DFT results

Crystal; Space group; System; Theory; Result; measured
trigonal ordered GaSe₀.₅S₀.₅; P3m1; Cl incorporated on the Se sublattice (Cl_Se) (site 4 of 4), 1 in 12; PBE+D3(BJ); "cell length a 3.697 Å; cell length c 31.26 Å; mean dopant-site bond length (CN = 3) 2.538 Å; ΔV/V (per-atom volumes) -0.101 %"; -
GaAl2AsSb2; Imm2; -; PBEsol; "cell length a 4.246 Å; cell length b 12.70 Å; cell length c 5.978 Å; crystal density 4.554 g/cm3; average nearest-neighbour interatomic distance 2.532 Å; smallest interatomic separation 2.463 Å"; -
rhombohedral MgCNi₃; R3̄m; -; PBE; "cell length a 5.400 Å; cell length c 6.615 Å"; -
W2Mo2S7Te; P1; P substituting for S (site 7 of 7), 1 in 14; rVV10; "cell length a 3.266 Å; cell length b 5.641 Å; cell length c 13.17 Å; mean dopant-site bond length (CN = 3) 2.452 Å; ΔV/V (per-atom volumes) -0.196 %"; -
monoclinic ordered PtGe₀.₅Si₀.₅; P2₁/m; -; PBEsol; "cell length a 5.650 Å; cell length b 3.638 Å; cell length c 6.035 Å; crystal density 13.14 g/cm3; average nearest-neighbour interatomic distance 2.439 Å; lattice angle β of the conventional cell 90.30 deg"; -
tetragonal barium orthotitanate; I4/mmm; -; PBEsol; "cell length a 3.996 Å; cell length c 13.29 Å"; -
tetragonal Hf₂TiC₃; I4/mmm; -; PBEsol; "cell length a 3.200 Å; cell length c 13.51 Å"; -
Mg6S4TeSe; P3; Ag substituting for Mg (next to 4 S), 5.56% Ag; PBEsol; "cell length a 7.207 Å; cell length c 6.568 Å; mean dopant-site bond length (CN = 4) 2.518 Å; ΔV/V (per-atom volumes) -0.046 %"; -
rock salt indium monotelluride; -; -; PBE; "cell length a 6.264 Å; crystal density 6.551 g/cm3; average nearest-neighbour interatomic distance 3.132 Å; smallest interatomic separation 3.132 Å"; "a = 6.177 Å (298 K); InTe (I4/mcm): density = 6.29 g/cm³ (298 K)"
Ti2TaNbRu4; P4/mmm; Hf substituting for Ta, 1 in 4; PBEsol; "cell length a 4.384 Å; cell length c 6.199 Å; mean dopant-site bond length (CN = 8) 2.708 Å; ΔV/V (per-atom volumes) 0.443 %"; -
orthorhombic TaNb₂C₃; Immm; -; PBEsol; "cell length a 3.143 Å; cell length b 4.438 Å; cell length c 9.434 Å; crystal density 10.17 g/cm3; average nearest-neighbour interatomic distance 2.215 Å; smallest interatomic separation 2.211 Å"; -
theta-tantalum nitride; -; -; PBE; "cell length a 2.950 Å; cell length c 2.898 Å; crystal density 14.82 g/cm3; average nearest-neighbour interatomic distance 2.236 Å; smallest interatomic separation 2.236 Å"; "a = 2.925, c = 2.876 Å (δ, WC type, N-deficient, TaN0.80-TaN0.90); TaN (hexagonal): density = 13.7 g/cm³ (298 K)"
hexagonal ordered Ta₀.₅Nb₀.₅N; P6̄m2; -; PBE; "cell length a 2.976 Å; cell length c 5.602 Å; crystal density 11.67 g/cm3; average nearest-neighbour interatomic distance 2.215 Å; smallest interatomic separation 2.213 Å"; -
orthorhombic GeMgSSe; Pmm2; Cu incorporated on the Ge sublattice (Cu_Ge), 1 in 8; PBE; "cell length a 3.852 Å; cell length b 5.384 Å; cell length c 3.949 Å; mean dopant-site bond length (CN = 6) 2.789 Å; ΔV/V (per-atom volumes) -1.400 %"; -
rhombohedral Li₄AgInSn₂; R3̄m; Pb incorporated on the Ag sublattice (Pb_Ag), 1 in 4; PBEsol; "cell length a 4.693 Å; cell length c 22.96 Å; mean dopant-site bond length (CN = 8) 2.933 Å; ΔV/V (per-atom volumes) 2.937 %"; -
rhombohedral Ag₃SbSe₃; R3c; -; PBE; "cell length a 11.54 Å; cell length c 9.459 Å"; -
InCu7O4; C2/m; N substituting for O (3-fold site), 1 in 8; r2SCAN; "cell length a 6.562 Å; cell length b 5.824 Å; cell length c 8.843 Å; mean dopant-site bond length (CN = 3) 1.813 Å; ΔV/V (per-atom volumes) -1.786 %"; -
rhombohedral CoNiSi₄; R3̄m; As incorporated on the Si sublattice (As_Si) (10-fold site), 6.25% As; LDA; "cell length a 3.769 Å; cell length c 18.49 Å; mean dopant-site bond length (CN = 10) 2.547 Å; ΔV/V (per-atom volumes) 1.487 %"; -
monoclinic B₃Al₂As₅; C2; Ge incorporated on the B sublattice (Ge_B) (site 2 of 2), 16.7% Ge; PBE; "cell length a 11.52 Å; cell length b 5.293 Å; cell length c 8.259 Å; mean dopant-site bond length (CN = 4) 2.483 Å; ΔV/V (per-atom volumes) 5.640 %"; -
Al2PAs; P3m1; Se substituting for P (site 3 of 3), 1 in 12; r2SCAN; "cell length a 3.951 Å; cell length c 19.29 Å; mean dopant-site bond length (CN = 4) 2.542 Å; ΔV/V (per-atom volumes) 0.228 %"; -
hexagonal Ti₅Ge₃; P6₃/mcm; -; PBEsol; "cell length a 7.498 Å; cell length c 5.150 Å"; a = 7.552, c = 5.234 Å (Mn5Si3 type (D8_8), X-ray diffraction)
PtPdSi2; Pmc21; -; PBE; "cell length a 3.557 Å; cell length b 6.085 Å; cell length c 5.624 Å; crystal density 9.757 g/cm3; average nearest-neighbour interatomic distance 2.447 Å; smallest interatomic separation 2.428 Å"; -
monoclinic titanium tetrabromide; C2/c; S incorporated on the Br sublattice (S_Br) (1-fold site), 12.5% S; PBE+D3(BJ); "cell length a 11.66 Å; cell length b 7.716 Å; cell length c 6.344 Å; average distance from the impurity site to its closest neighbour 2.186 Å; ΔV/V (per-atom volumes) -2.207 %"; -
Ga3AlAs3Sb; Pm; -; PBEsol; "cell length a 7.101 Å; cell length b 4.104 Å; cell length c 7.115 Å"; -
rhodochrosite (manganese carbonate); R3̄c; Ni incorporated on the Mn sublattice (Ni_Mn), 1 in 8; PBE; "cell length a 4.783 Å; cell length c 15.65 Å; mean dopant-site bond length (CN = 6) 2.129 Å; ΔV/V (per-atom volumes) -1.603 %"; -
orthorhombic ordered Mg₀.₅Zn₀.₅O; Ama2; Al incorporated on the Zn sublattice (Al_Zn) (site 1 of 2), 1 in 8; PBE; "cell length a 6.565 Å; cell length b 7.870 Å; cell length c 7.937 Å; mean dopant-site bond length (CN = 4) 1.815 Å; ΔV/V (per-atom volumes) -0.073 %"; -
monoclinic Ba₂YInTe₅; P2₁; -; r2SCAN; "cell length a 4.568 Å; cell length b 14.31 Å; cell length c 10.49 Å"; -
hexagonal CaCuP; P6₃/mmc; Pb incorporated on the Cu sublattice (Pb_Cu), 1 in 8; r2SCAN; "cell length a 4.046 Å; cell length c 8.225 Å; mean dopant-site bond length (CN = 3) 2.647 Å; ΔV/V (per-atom volumes) 5.770 %"; -
tetragonal HfZr₂TiO₈; I4̄; Ta incorporated on the Ti sublattice (Ta_Ti), 1 in 4; PBEsol; "cell length a 5.023 Å; cell length c 10.34 Å; mean dopant-site bond length (CN = 4) 1.904 Å; ΔV/V (per-atom volumes) 0.264 %"; -
tetragonal MgCu₂; I4₁/amd; -; r2SCAN; "cell length a 4.929 Å; cell length c 6.937 Å; crystal density 5.967 g/cm3; average nearest-neighbour interatomic distance 2.598 Å; average distance between Mg and its 16 nearest neighbours 2.917 Å"; MgCu2 (Fd-3m): density = 5.7924 g/cm³ (single crystal, 200 K)
rhombohedral Al₂CS; R3m; -; PBEsol; "cell length a 3.437 Å; cell length c 18.04 Å; crystal density 2.646 g/cm3; average nearest-neighbour interatomic distance 2.036 Å; smallest interatomic separation 1.907 Å"; -
trigonal TiReSi; P31m; vanadium incorporated on the Re sublattice, 1 in 9; PBEsol; "cell length a 6.759 Å; cell length c 3.204 Å; mean dopant-site bond length (CN = 4) 2.443 Å; ΔV/V (per-atom volumes) -0.087 %"; -